DFT results

MACE-MPA-0 (machine-learned potential) predicts that the (100) WIrO4 surface (space group #65) (9.9 Å thick layer) has a surface formation energy of 1.1 J/m².

DFT-PBEsol gives the point defect Ca_K in K2NiO2 (space group #139) (-1% biaxial strain in the (001) plane, 1/10 doping) a unit-cell edge length a of 3.879 Å, a c of 12.45 Å, an average of the 5 shortest interatomic distances from the doping site of 2.373 Å and a lattice volume change on a per-atom basis of -1.942 %.

MACE-MPA-0+D3(BJ) (machine-learned potential) gives Hf3Se5S (space group #157) a B0 of 36 GPa.

DFT-PBEsol gives the (11-20) surface of InAlPAs (space group R3m) (12.4 Å film) (remark: doubtful: it includes the strain energy of another functional's geometry) a surface formation energy of 0.6 J/m².

DFT-PBE predicts that the (110) surface of SnGe (space group F-43m) (11.0 Å film, hydrogen-capped) has a calculated minimum direct energy gap of 0.329 eV.

DFT-PBEsol gives rock-salt CsCl (space group Fm-3m) a calculated minimum direct energy gap of 4.954 eV. When CsCl (Pm-3m) is measured, the band gap is 8.2 eV.

DFT-PBEsol gives the (110) V5S4 surface (space group #87) (18.8 Å thick layer) a surface formation energy of 1.1 J/m².

MACE-MPA-0 (machine-learned potential) gives ordered Ge0.5Si0.5O2 (space group #5) a volume of 16 Å3/atom.

PET-OMat-S (machine-learned potential) gives a neutral S vacancy (site 1 of 7) in Mg8S7Se (space group P3m1) (48-atom cell, from the pure elements) a defect formation energy of 4.3 eV.

PET-OMat-S (machine-learned potential) predicts that ordered Ga0.5Al0.5N (space group #166) has an enthalpy of formation of -0.6 eV/atom.

DFT-PBEsol gives the (001) NiIrGe surface (space group #129) (6.1 Å thick layer) a surface formation energy of 1.7 J/m².

DFT-PBE predicts that the (0001) surface of α-Ti (space group P63/mmc) (13.9 Å film) has a vacuum work function of 4.4 eV. In experiments on it, the work function is 4.45 eV ((0001) face).

vdW-DF-C09 predicts that the (110) ordered Hf0.5Zr0.5O2 surface (space group #88) (3.6 Å thick layer) has an ionization potential of 6.1 eV.

DFT-PBE predicts that the (110) PdPt2Ni surface (space group #47) (4.5 Å thick layer) has a ⟨dNN⟩ of 2.616 Å, a distance between the top and bottom atomic planes of the slab of 2.428 Å and a closest atom–atom distance of 2.554 Å.

PBE+D3(BJ) predicts that the (11-20) ordered Cd0.5Zn0.5Se surface (space group #156) (6.3 Å thick layer) (remark: doubtful: it includes the strain energy of another functional's geometry) has a surface formation energy of 0.4 J/m².

DFT-PBE predicts that ordered Hf0.5Ti0.5Si (space group #11) has a unit-cell edge length a of 5.148 Å, a b-axis length of 3.719 Å, a c of 6.760 Å, a volumetric mass density of 7.250 g/cm³, a ⟨dNN⟩ of 2.541 Å and a lattice angle β of the conventional cell of 90.95 °.